| compound | space group | system | method | remark | calculated least direct gap [eV] | experiment |
|---|---|---|---|---|---|---|
| Sr2SnSe5 | P21212 | on the r2SCAN+rVV10 structure | HLE17 | - | 1.31 | - |
| tetragonal TlSe | - | - | DFT-PBE | - | 0.72 | smallest direct gap = 1.05 eV (along c, polarised optical measurement) |
| BaSm2CuO5 | Pnma | - | B3LYP | 4f levels left out | 3.68 | - |
| K2Si4O9 | P63/m | - | DFT-HSE06 | - | 6.95 | - |
| orthorhombic SbSBr | Pnma, #62 | cell and ions relaxed in r2SCAN+rVV10 | r2SCAN0 | - | 3.42 | optical gap = 2.2 eV (approximate, light absorption) |
| CaTiSiO5 | C2/c | - | MS2 | - | 3.51 | - |
| cubic MgS | F-43m, #216 | - | r2SCAN+rVV10 | - | 4.11 | - |
| rhombohedral CrBr<sub>3</sub> | - | - | r2SCAN0 | - | 4.22 | optical gap = 1.68 eV (4.2 K, optical absorption) |
| monoclinic Pb<sub>2</sub>Nb<sub>2</sub>O<sub>3</sub>(SeO<sub>3</sub>)<sub>4</sub> | C2/c, #15 | - | AM05 | - | 2.83 | - |
| orthorhombic Cs<sub>2</sub>Cd<sub>3</sub>Te<sub>4</sub> | Ibam, #72 | cell and ions relaxed in r2SCAN+rVV10 | an optimally tuned hybrid with spin-orbit coupling | - | 2.78 | band gap = 2.45 eV (single crystal, direct, undoped) |
| monoclinic CoP<sub>2</sub> | P2<sub>1</sub>/c, #14 | - | DFT-r2SCAN | - | 0.55 | band gap = 0.34 eV (powder, temperature dependence of resistivity) |
| hexagonal LaBr<sub>3</sub> | P6<sub>3</sub>/m, #176 | cell and ions relaxed in r2SCAN+rVV10 | r2SCAN0 | - | 5.66 | band gap = 5.9 eV |
| rhombohedral SnP<sub>2</sub>S<sub>6</sub> | R3, #146 | - | r2SCAN+rVV10, corrected for spin-orbit coupling | - | 1.73 | - |
| calcite-type GaBO<sub>3</sub> | R-3c, #167 | structure from r2SCAN relaxation | CAM-B3LYP | - | 9.62 | - |
| monoclinic RbAuCl<sub>4</sub> | C2/c, #15 | - | HSEsol | - | 3.38 | - |
| defect chalcopyrite HgIn<sub>2</sub>Se<sub>4</sub> | - | - | rev-vdW-DF2 | - | 0.44 | band gap = 1.45 eV |